Computed values

α-WB [I41/amd]; revTPSS; bulk modulus: 367 GPa; vs lab value: bulk modulus 381 GPa (powder, radial X-ray diffraction in a diamond anvil cell to 36 GPa)
CuAl2-type NiZr2; r2SCAN+D3; spin moment of Ni: 0.00 μB
InNaSe2 [R-3m, No. 166]; HSE06+D3; calculated least direct gap: 2.19 eV
C54 TiSi2 [Fddd]; optB86b-vdW; bulk modulus: 144 GPa; vs lab value: bulk modulus 148.9 GPa (single crystal, Hill average of Nakamura's measured elastic constants)
α-Cd3P2 [P42/nmc, No. 137]; r2SCAN-L; lattice constant a: 8.828 Å; lattice constant c: 12.353 Å; vs lab value: a = 8.76, c = 12.31 Å (tetragonal)
3C-GaP; vdW-DF2; lattice constant a: 5.633 Å; vs lab value: a = 5.45 Å (zinc blende)
cubic EuF2; r²SCAN (remark: without LO-TO splitting); highest zone-center phonon: 287 cm⁻¹
L12 Pt3Co; AM05; spin moment of Co: 1.92 μB; spin moment of Pt: 0.31 μB; vs lab value: ordered moment 1.64 μB (Cu3Au type, for Co, atomically ordered), ordered moment 0.26 μB (for Pt, polarized neutron diffraction)
CeTe3 [Cmcm, No. 63]; PBE (remark: in its own antiferromagnetic order); magnetic moment: 0.00 μB per atom
GaNdO3 [Pnma, No. 62]; HSE06; formation energy: -2.76 eV per atom
antifluorite Mg2Ge [Fm-3m]; r²SCAN; lattice constant a: 6.368 Å; vs lab value: a = 6.37 Å (C1)
celestite (SrSO4); revPBE; lattice constant a: 8.568 Å; lattice constant b: 5.565 Å; lattice constant c: 7.070 Å; vs lab value: a = 8.36 Å (synchrotron powder XRD, on the paper's own axes)
rock-salt MnO [Fm-3m]; PBEsol; volume: 10.4 Å³ per atom; vs lab value: volume 10.96 Å³/atom (diffraction)
CaF2 [Fm-3m]; PBE+D3; longitudinal speed of sound: 6.52 km/s; transverse speed of sound: 3.55 km/s; Debye temperature: 488 K; vs lab value: longitudinal speed of sound 6.68 km/s (fluorite), transverse speed of sound 3.659 km/s (fluorite, 298 K, Hill average of single-crystal constants, pulse ultrasonic), Debye temperature 474 K (representative value)
orthorhombic ZnSb [Pbca, No. 61]; AM05; elastic constant C33: 94.4 GPa; elastic constant C44: 20.1 GPa; elastic constant C66: 33.6 GPa
BaGd2ZnO5 [Pnma]; PBE; spin moment of Gd: 6.80 μB
green phase CuTm2BaO5; PBEsol (remark: in its own antiferromagnetic order; 4f moments left out); magnetic moment: 0.00 μB per atom
Pb5Ge3O11 [P3]; LDA; isotropic shear modulus: 23.5 GPa; isotropic Young's modulus: 59.5 GPa; isotropic Poisson's ratio: 0.265; elastic constant C11: 70.2 GPa; elastic constant C12: 27.0 GPa; elastic constant C13: 22.2 GPa; vs lab value: shear modulus 23.82 GPa (trigonal, single crystal, 298 K, Hill average of single-crystal constants, adiabatic, ultrasonic pulse), Poisson's ratio 0.248 (trigonal, single crystal, 298 K, Hill average of single-crystal constants, adiabatic, resonance), C11 67.8 GPa (298 K, ultrasonic pulse superposition), C12 25.2 GPa (298 K, ultrasonic pulse superposition), C13 18.9 GPa (298 K, ultrasonic)
NaCl-type YbTe; optB88-vdW (remark: the same as without the splitting, since it is a metal in optB88-vdW); highest phonon at Γ with LO-TO splitting: 115 cm⁻¹; vs lab value: zone-centre LO phonon 145 cm⁻¹ (IR)
zabuyelite (Li2CO3) [C2/c, No. 15]; PBE (remark: of the electrons alone, at long wavelengths); refractive index: 1.54; birefringence: 0.159; vs lab value: refractive index 1.43 (monoclinic, at 589 nm, lower of two listed values)
Nowotny chimney-ladder Mn15Si26; r2SCANh; calculated least direct gap: 0.45 eV; vs lab value: band gap 0.7 eV (single crystal, thermal gap, extrapolated to 0 K, corrected for MnSi precipitates, resistivity vs temperature)
antifluorite Mg2Sn [Fm-3m]; BEEF-vdW; isotropic shear modulus: 27.7 GPa; isotropic Young's modulus: 67.2 GPa; isotropic Poisson's ratio: 0.213; elastic constant C11: 68.5 GPa; elastic constant C12: 24.2 GPa; elastic constant C13: 24.2 GPa; vs lab value: shear modulus 34.2 GPa (Voigt average from measured stiffnesses), C11 82.4 GPa (sound velocities), C12 20.8 GPa (300 K)
WOCl4 [I4, No. 79]; r2SCAN+rVV10; volume: 23.1 Å³ per atom; vs lab value: volume 23.94 Å³/atom (diffraction)
CeS [Fm-3m, No. 225]; RPBE; elastic constant C33: 195 GPa; elastic constant C44: 30.0 GPa; elastic constant C66: 30.0 GPa